First-principles data

With PW91, we obtain for TaNbCN (Pm) (biaxial ε_∥ = +1%, (001) plane) a DOS near E_F (about ±0.2 eV) of 0.567 states/eV per atom, a strain-induced change in total energy of 4.816 meV per atom and a mean in-plane stress σ_∥ (positive = tensile) of 6.657 GPa.
Calculations on AlBN₂ (P3m1) (biaxial ε_∥ = -2.4%, (0001) plane) with DFT (PBEsol) yield an out-of-plane strain ε_⊥ for the (0001) orientation of 0.839 %.
With DFT (PBEsol), we obtain for PdAgSn2Al2 (P-6m2) (remark: doubtful: it includes the strain energy of another functional's geometry) a formation energy from the elements of -0.08 eV per atom.
Calculations on TiReS₂Se₂ (Pm) (biaxial ε_∥ = -1%, (001) plane) with PBE+D3(BJ) yield a DOS near E_F (about ±0.4 eV) of 0.450 states/eV per atom, a strain-induced change in total energy of 2.154 meV per atom and a mean in-plane stress σ_∥ (positive = tensile) of -1.752 GPa.
With rigid-ion Morse (force field), we obtain for Sn2GeSiO8 (Cmm2) (-1.5% uniaxial strain along [001]) a strain-induced change in total energy of 3.286 meV per atom and a uniaxial stress (tension positive) of -6.856 GPa.
Calculations on Na₃V₆N₁₁ (P4bm) (ε_[100] = -2%, uniaxial) with DFT (r2SCAN) yield an average electron effective mass of 1.73 m0.
With DFT (PBE), we obtain for ordered Mg₀.₆Zn₀.₄O (R3̄m) (+3% strain along [0001], no Poisson relaxation) an average distance from each atom to its closest neighbor of 2.156 Å, a min. Mg–1NN distance of 2.137 Å and a maximum first-shell bond length around magnesium of 2.155 Å.
With DFT (LDA), we obtain for ordered Sc₀.₅In₀.₂₅Al₀.₂₅N (P2/m) (biaxial ε_∥ = -3%, (010) plane) a calculated smallest valence-to-conduction band gap at the same k-point of 1.345 eV.
With CHGNet 0.3.0 (machine-learned potential), we obtain for sodium zinc fluoride (NaZnF₃) (Pnma) (biaxial ε_∥ = -1.5%, (001) plane) a cell volume per atom of 12.1 A^3/atom. Measurements on unstrained NaZnF3 (Pnma) find a volume of 11.72 Å³/atom (293 K, diffraction).
With rev-vdW-DF2, we obtain for WNbP₂Br₂ (P6̄m2) (biaxial ε_∥ = -0.8%, (0001) plane) an out-of-plane strain ε_⊥ for the (0001) orientation of 0.533 %.
Calculations on SrEu3O4 (Pm-3m) (on the lattice of BaEu3O4) with DFT (PBE) yield an average distance from each atom to its closest neighbor of 2.606 Å and an average distance from the Sr site to its 6 nearest neighbors of 2.606 Å.
With MACE-MPA-0 (machine-learned potential), we obtain for Sc₂GaAl₃N₆ (Cm) a G_H of 126.3 GPa, an E_Hill of 316.2 GPa, a Hill-averaged Poisson ratio of 0.252, a speed of sound (longitudinal, polycrystalline) of 9.116 km/s, a transverse sound velocity v_t of the polycrystalline aggregate of 5.252 km/s and a Θ_D (elastic) of 811.1 K.